First-principles data

ordered W0.5Mo0.5S1.75Te0.25 (space group P3m1, #156), Cl_S defect (site 5 of 7), substitution level 1/21
functional: PET-OMat-S+D3(BJ) (machine-learned potential)
substitution energy: 0.75 eV

Ti2CN (space group R-3m, #166), (11-20) facet, 9.1 Å thin film
functional: vdW-DF
remark: doubtful: it includes the strain energy of another functional's geometry
surface energy: 3.19 J/m2

HfZr2TiO8 (space group I-4), neutral Zr interstitial, 24-atom cell
functional: DFT-PBEsol
largest shift of a host atom: 0.271 Å

GeSiC2 (space group R3m), neutral C-on-Si antisite, 28-atom cell, from the pure elements
functional: DFT (r2SCAN)
remark: doubtful: it includes the strain energy of another functional's geometry
formation energy: 4.10 eV

CaF2-type nickel disilicide, (111) facet, 9.3 Å thin film
functional: DFT-PBE
density of states within about 0.2 eV of the Fermi level: 0.336 states/eV per atom

AgNiMn2 (space group P4/mmm, #123), (110) facet, 8.1 Å thin film
functional: PW91
largest spin moment on one atom: 4.161 μB

orthorhombic PtSi (space group Pnma), (001) surface, 5.9 Å film
functional: DFT-PBEsol
surface energy: 1.69 J/m2

BAlPSb (space group Pmm2, #25), Vac_Al× defect, 32-atom cell, chemical potentials of the pure elements
functional: PET-OMAD-S (machine-learned potential)
formation energy: -0.71 eV

CaLiP (space group P31m, #157), Vac_P× defect (next to 3 Ca and 6 Li), 27-atom simulation cell
functional: hybrid DFT (HSE06)
remark: doubtful: the run may have ended in a false, metastable or unconverged electronic or spin state
theoretical widest gap near the Fermi level: 1.168 eV
net spin moment of the cell: 0.265 μB
largest spin moment on one atom: 0.011 μB

β-AlGaO3, (100) facet, 11.8 Å thin film
functional: DFT-PBEsol
mean distance to the nearest neighbour: 1.810 Å
distance between the film's outermost nuclei: 9.856 Å
shortest distance between two atoms: 1.761 Å

Pt3SSe5, N_S defect in a sheet, substitution level 1/4
functional: HSEsol
theoretical widest gap near the Fermi level: 1.926 eV
theoretical gap between filled and empty levels: 1.926 eV
net spin moment of the cell: 1 μB
largest spin moment on one atom: 0.600 μB

Hf3C2N (space group I4/mmm, #139), (001) facet, 20.6 Å thin film
functional: DFT-PBE
work function: 3.29 eV

ordered Al0.75In0.25Sb (space group P-43m, #215), P_Sb defect, substitution level 1/16
functional: DFT-PBEsol
remark: doubtful
substitution energy: -0.46 eV

PbSnSSe (space group P3m1, #156), (11-20) facet, 4.1 Å thin film
functional: DFT-PBEsol
mean distance to the nearest neighbour: 2.679 Å
distance between the film's outermost nuclei: 1.893 Å
shortest distance between two atoms: 2.669 Å

lithium selenide (Li2Se) (space group Immm, #71), Zn_Li defect, 12.5% Zn-doped, under +0.5% (110) epitaxial strain
functional: PW91
remark: doubtful: the moment doesn't fit the electron count, so bands are partly filled on this k-mesh
net spin moment of the cell: 0.716 μB
largest spin moment on one atom: 0.413 μB

CrB-type PbBa, (001) facet, 7.2 Å thin film
functional: DFT-PBEsol
work function: 2.77 eV

B2 OsTi, (110) facet, 6.5 Å thin film
functional: DFT-PBEsol
surface energy: 3.24 J/m2

BiSbSe2Te (space group R3m), sheet, 1 layer
functional: hybrid DFT (HSE06)
theoretical smallest direct gap: 1.557 eV
observed: bulk BiSbSe2Te (tetradymite solid solution, R-3m): band gap = 0.3 eV (77 K, scanning tunneling spectroscopy)

Al3GaIn2N6 (space group P31m, #157)
functional: DFT-PBE
lattice constant a: 5.688 Å
lattice constant c: 5.356 Å

ordered Ga0.5Al0.5As (space group P3m1, #156), (11-20) facet, 8.0 Å thin film
functional: DFT-PBEsol
ionization potential: 5.39 eV

lithium gallate (LiGaO2) (space group P41212, #92), (001) facet, 9.6 Å thin film
functional: PBEsol+D3(BJ)
ionization potential: 6.39 eV

CdZnS2 (space group P3m1), Au substituting for Cd (site 1 of 2), 25% Au
functional: PBE+D3(BJ)
remark: doubtful
net spin moment of the cell: 0.131 μB
largest spin moment on one atom: 0.085 μB

black arsenic, 2D sheet, layer count 1
functional: r²SCAN+D3(BJ)
cleavage energy: 0.46 J/m2

titanium aluminide (TiAl) (space group P-6m2, #187), (11-20) facet, 10.1 Å thin film
functional: DFT-PBE
mean distance to the nearest neighbour: 2.755 Å
distance between the film's outermost nuclei: 8.553 Å
shortest distance between two atoms: 2.704 Å

PbCdSeTe (space group P3m1, #156), (11-20) facet, 4.6 Å thin film
functional: DFT-PBE
electron affinity: 3.09 eV

MoNbAs2 (space group Imm2, #44), (100) facet, 10.0 Å thin film
functional: DFT-PBE
work function: 4.32 eV

chalcopyrite CdSnAs2 (space group I-42d), neutral Cd-on-As antisite, 32-atom cell
functional: DFT-PBEsol
mean outward shift of the defect site's first shell of neighbours: 0.174 Å
largest shift of a host atom: 0.367 Å

α-tellurium dioxide (space group P41212, #92), (001) facet, 9.3 Å thin film
functional: hybrid DFT (HSE06)
electron affinity: 2.47 eV

SnZnMgO4 (space group Pmc21, #26)
functional: DFT-PBE
electron effective mass: 0.25 m_e

ordered In0.4Ga0.4Al0.2As (space group Cm, #8), (010) facet, 4.1 Å thin film
functional: DFT-PBEsol
mean distance to the nearest neighbour: 2.452 Å
distance between the film's outermost nuclei: 2.726 Å
shortest distance between two atoms: 2.408 Å

MoTiN2 (space group P-3m1, #164), (10-10) facet, 4.9 Å thin film
functional: DFT-PBEsol
density of states within about 0.2 eV of the Fermi level: 0.558 states/eV per atom

boron nitride (BN) (space group P-6m2, #187), 2D sheet, 2-layer-thick film
functional: HSE06@PBE
theoretical smallest direct gap: 5.956 eV
observed: BN (hexagonal (h-BN), P63/mmc): smallest direct gap = 6.4 eV (film, 300 K, photocurrent spectroscopy)